formula & space group & system & method & remark & calculated minimum direct band gap [eV] & observed \\
\hline
LiAlO2 & P41212 & - & HSE06+D3 & - & 6.74 & - \\
orthorhombic germanium(II) selenide & - & structure relaxed with r2SCAN+rVV10 & evGW0 & - & 1.57 & smallest direct gap 1.15 eV (single crystal, room-temperature absorption) \\
willemite-type zinc orthogermanate & - & - & DFT-HSE06 & - & 4.03 & band gap 4.4 eV (powder, diffuse reflectance) \\
bixbyite-type dithulium trisulfide & - & - & DFT-HSE06 & 4f levels left out & 3.20 & - \\
Pb3(B3O7)(NO3) & #62 & - & B3LYP & - & 4.91 & - \\
Sm2O3 (samarium sesquioxide) & #12 & based on the r2SCAN crystal structure & DFT-HSE06 & 4f levels left out & 5.41 & Sm2O3 (B-form, C2/m): optical gap 5.04 eV (film, 298 K, UV absorption edge) \\
Tl6SeI4 (thallium selenide iodide) & #128 & - & DFT-HSE06 & - & 2.26 & band gap 1.86 eV (tetragonal, direct) \\
2H-molybdenum(IV) selenide & - & structure relaxed with r2SCAN+rVV10 & an optimally tuned hybrid with spin-orbit coupling & - & 1.63 & smallest direct gap 1.69 eV (2H, single crystal, 77 K, A exciton series limit, E perpendicular to c, exciton absorption series) \\
GdVO4 & I41/amd & - & HSEsol & - & 4.62 & - \\
wittichenite BiCu3S3 & - & - & r2SCAN+rVV10 & - & 1.12 & BiCu3S3 (P212121): smallest direct gap 1.18 eV (film, 80 K, optical absorption onset) \\
double perovskite barium zinc tungstate & - & - & r2SCAN+D3 & - & 3.56 & - \\
HoCoO3 (holmium orthocobaltite) & #62 & r2SCAN+U relaxed structure & DFT-HSE06 & 4f levels left out & 3.21 & - \\
monoclinic copper germanium sulphide & - & based on the r2SCAN crystal structure & TASK & - & 0.78 & band gap 1.59 eV (exciton photoluminescence) \\
rhombohedral neodymium aluminum oxide & - & - & DFT-r2SCAN & 4f levels left out & 4.79 & - \\
ilmenite NaBiO3 & R-3 & on the r2SCAN structure & PBE0 & - & 3.44 & - \\
Pb2O3 (dilead trioxide) & #14 & based on the r2SCAN crystal structure & G0W0 from r2SCAN, plus r2SCAN's shift by spin-orbit coupling & - & 2.29 & - \\
Fe2(SeO3)3 & P63/m & - & vdW-DF2 & - & 1.07 & - \\
BiTaO4 & Pnna & on the r2SCAN structure & HLE17 & - & 3.49 & BiTaO4 (P-1): band gap 3.06 eV (powder, UV-vis diffuse reflectance) \\
zinc-blende boron antimonide & - & based on the r2SCAN crystal structure & QSGW with the vertex & - & 3.35 & - \\
Ga4SnSe7 & #7 & structure relaxed with r2SCAN+rVV10 & r2SCAN0 & - & 3.65 & band gap 2.55 eV \\
PbCl2-type tin dichloride & - & - & rev-vdW-DF2 & - & 3.28 & band gap 3.9 eV \\
Pd(IO3)2 (palladium(II) iodate) & #61 & structure relaxed with r2SCAN+rVV10 & G0W0 from HSE06 & - & 3.72 & - \\
rock-salt lead monotelluride & #225 & - & DFT-HSE06 & - & 1.17 & smallest direct gap 0.32 eV (rocksalt, 300 K, direct) \\
triclinic cupric tungstate & #2 & based on the r2SCAN crystal structure & DFT-HSE06 & - & 3.59 & - \\
LuFe2O4 & R-3m & - & MS2 & - & 0.56 & band gap 0.5 eV (optical spectroscopy) \\
KAg2SbS4 & #121 & structure relaxed with r2SCAN+rVV10 & r2SCANh & - & 1.98 & - \\
TaCl4 (tantalum(IV) chloride) & #12 & - & PBE0 & - & 3.04 & - \\
LiCaAlF6 (lithium calcium aluminium fluoride) & #163 & - & PBE0 & - & 10.93 & band gap 12.65 eV (single crystal, synchrotron VUV reflection and luminescence excitation spectra) \\
chalcopyrite zinc germanium diarsenide & #122 & - & HSEsol & - & 1.10 & band gap 1.15 eV \\
cubic potassium metaniobate & - & - & HSE06+D3 & - & 3.62 & - \\
cubic indium monophosphide & #216 & - & r2SCANh & - & 1.52 & band gap 1.3 eV (sphalerite) \\
Co4Nb2O9 & P-3c1 & - & revPBE+D3 & D3 may have made this false & 0.12 & - \\